{"compound": "IrPtGe2", "space_group": "Pmn21", "method": "LDA", "lattice constant a [Å]": 3.658, "lattice constant b [Å]": 5.504, "lattice constant c [Å]": 6.158, "density [g/cm³]": 14.27, "mean distance to the nearest neighbour [Å]": 2.459, "shortest distance between two atoms [Å]": 2.445}
{"compound": "InGaNAs", "space_group": "P3m1", "method": "PBE+D3", "remark": "doubtful: it includes the strain energy of another functional's geometry", "formation energy [eV/atom]": 0.18}
{"compound": "fluorite-type nickel disilicide", "system": "point defect Co_{Ni}, Co doping level: 12.5%", "method": "PBE", "density of states within about 0.4 eV of the Fermi level [states/eV per atom]": 0.261}
{"compound": "RbLuOS(11-20) surface", "space_group": "R3m, rhombohedral", "system": "thickness t = 7.4 Å", "method": "PBEsol", "ionization potential [eV]": 3.96}
{"compound": "Bi2In2As3Br3", "space_group": "Cm", "method": "r²SCAN+D4", "calculated smallest direct gap [eV]": 0.612}
{"compound": "eta-AuSn4(001) surface", "space_group": "Ccce, orthorhombic", "system": "thickness t = 13.0 Å", "method": "r²SCAN+rVV10", "work function [eV]": 4.31}
{"compound": "hcp platinum(11-20) surface", "system": "thickness t = 5.5 Å", "method": "RPBE", "calculated band gap [eV]": 0.00, "measured": "bulk Pt (Fm-3m): band gap 0 eV (a metal, no gap)"}
{"compound": "BAs (boron arsenide)", "space_group": "P6_3/mmc, hexagonal", "system": "nanosheet, 1 ML", "method": "HSE06", "ionization potential [eV]": 5.21}
{"compound": "Sr2HfTiO6", "space_group": "I4/m, tetragonal", "system": "neutral point defect Hf_{Ti}, 40-atom supercell, elemental reference states", "method": "MACE-MPA-0 (machine-learned potential)", "formation energy [eV]": -1.16}
{"compound": "ordered Sn0.5Si0.5O2(010) surface", "space_group": "P2_1/c, monoclinic", "system": "thickness t = 6.8 Å", "method": "PET-MAD-S 1.6 (machine-learned potential)", "surface energy [J/m2]": 1.19}
{"compound": "Sr2NiWO6", "space_group": "I4/m", "system": "Cl substituting for O (6-fold site), 1 in 18", "method": "PBE", "remark": "doubtful: it includes the strain energy of another functional's geometry", "substitution energy [eV]": 3.06}
{"compound": "omega-titanium(0001) surface", "system": "thickness t = 12.1 Å", "method": "PBEsol", "mean distance to the nearest neighbour [Å]": 2.633, "distance between the film's outermost nuclei [Å]": 10.92, "shortest distance between two atoms [Å]": 2.606}
{"compound": "WTiO4", "space_group": "Cmmm", "system": "(010) surface, 13.9 Å film", "method": "vdW-DF-C09", "density of states within about 0.2 eV of the Fermi level [states/eV per atom]": 0.642}
{"compound": "Cd3F2Br2Cl2", "space_group": "Fmmm", "method": "PBEsol", "highest zone-centre vibration of the computed cell [cm⁻¹]": 480.7}
{"compound": "NiAl (nickel monoaluminide)", "space_group": "R-3m, rhombohedral", "system": "(10-10) slab, thickness t = 5.5 Å", "method": "PBE", "mean distance to the nearest neighbour [Å]": 2.416, "distance between the film's outermost nuclei [Å]": 4.764, "shortest distance between two atoms [Å]": 2.360}
{"compound": "Sn3ZnO4", "space_group": "Pmm2", "method": "MACE-MPA-0+D3(BJ) (machine-learned potential)", "shear modulus (Hill average) [GPa]": 16.89, "Young's modulus (Hill average) [GPa]": 44.64}
{"compound": "GeS2 (germanium disulfide)", "space_group": "P4_2/nmc, tetragonal", "system": "nanosheet, 3-layer slab", "method": "r²SCAN+D3(BJ)", "cleavage energy [J/m2]": 0.30}
{"compound": "CsSrCl3 (cesium strontium chloride)", "space_group": "Cmcm, orthorhombic", "system": "(110) slab, thickness t = 16.5 Å", "method": "PBE+D3", "ionization potential [eV]": 6.45}
{"compound": "Cd3Zn2Se4Te", "space_group": "Cm", "system": "(010) surface, 8.6 Å film", "method": "PBE+D3", "ionization potential [eV]": 5.58}
{"compound": "MnNi3", "system": "film, in (111) orientation,, thickness ≈ 8 Å, Pd substituted for the outermost Ni", "method": "PBEsol", "magnetic moment [μB/atom]": 1.17}
{"compound": "WMoGeSi3", "space_group": "P4mm, tetragonal", "system": "neutral point defect v_{Ge}, 24-atom supercell, elemental reference states", "method": "PET-OMat-S (machine-learned potential)", "formation energy [eV]": 1.67}
{"compound": "BN (boron nitride)", "space_group": "P-6m2, hexagonal", "system": "nanosheet, 5-layer slab", "method": "LDA (VWN)", "calculated band gap [eV]": 4.19, "measured": "BN (P-6m2): optical gap 5.83 eV (film, 1 layer, UV-vis absorption)"}
{"compound": "Au (gold)", "system": "(001) slab, thickness t = 16.3 Å", "method": "EAM (force field)", "surface energy [J/m2]": 0.92, "measured": "Au (Fm-3m): mean surface energy 1.35 J/m² (solid-vapor)"}
{"compound": "CuAuTe(010) surface", "space_group": "Cmcm, orthorhombic", "system": "thickness t = 17.7 Å", "method": "PBEsol", "work function [eV]": 4.30}